Computed values

NaLi2FeF6 (R3); a switching path (energies and Berry phases in r²SCAN+U); intrinsic coercive field: 37.7 MV/cm
Rh3InPbS2 (R-3m); r²SCAN; heat of formation: -0.57 eV/atom
TeO2 (P2_12_12_1); G0W0 with spin-orbit coupling; calculated band gap E_g: 4.46 eV [expt.: TeO2 (amorphous): optical gap 3.79 eV (UV optical absorption)]
Li2MnZr2I12 (P-31m); a learned potential, at 300 K with vibrations, on a structure that the potential relaxed and DFT didn't; volume at 300 K from a machine-learned potential including vibrational effects: 36.11 A^3/atom
HgIn2Se4 (C2/m); r²SCAN with spin-orbit coupling; r2SCAN spin splitting at the valence band maximum: 0.000 meV; r2SCAN-calculated Rashba SOC parameter α of the VB edge: 0.00 eV Å; r²SCAN spin-splitting energy ΔE at the CBM: 0.000 meV; r2SCAN Rashba coefficient α_R at the CBM: 0.00 eV Å; r2SCAN VBM valley splitting: 0.000 meV
Ti5CuSb3 (P6_3/mcm); r²SCAN; calculated band gap E_g: 0.00 eV
MgNi2B2 (I4/mmm); r²SCAN; bulk resistivity at room temperature: 15.1 μΩ-cm
Ge2TeI2 (R-3m); rev-vdW-DF2; V/N: 32.2 A^3/atom
LuB2C2 (P4/mbm); a learned potential, at 300 K with vibrations, on a structure that the potential relaxed and DFT didn't; volume at 300 K from a machine-learned potential including vibrational effects: 9.69 A^3/atom [expt.: volume 9.76 Å³/atom (diffraction)]
SrY3Bi4 (Pm-3m); r²SCAN; width of the photon-energy interval showing hyperbolic behaviour: 0.00 eV; metric chroma (C*): 6; lightness L*: 64; redness (a*): 3; b*: -6; lowest principal plasma energy: 2.78 eV
LaBC (C2/m); r²SCAN+rVV10; density ρ: 5.29 g/cm^3; energy relative to competing phases: 44 meV atom⁻¹; E_coh: 6.54 eV/atom; DOS at the Fermi level: 0.26 per eV per atom
Mg3Ni2CuH3 (P-3m1); r²SCAN; V/N: 10.4 A^3/atom
BaPdAl3 (I4mm), wavelength: 633, thickness: 10; PBEsol; volume-normalized absorption cross-section of a small spherical particle in water, averaged over λ = 400–700 nm: 20.9 μm² per μm³; volume-normalized absorption cross-section of a small spherical particle in water, averaged over λ = 700–1350 nm: 4.6 μm² per μm³; mean interband contribution to Im ε between 800 and 2500 nm: 42.3
KBaNbO4 (Pnma); DD-r²SCANH with spin-orbit coupling; calculated band gap E_g: 7.40 eV
NaSbSe2 (Cc); r²SCAN+rVV10; V/N: 27.2 A^3/atom
PdAuAl4 (I4_1/amd); r²SCAN; heat of formation: -0.56 eV/atom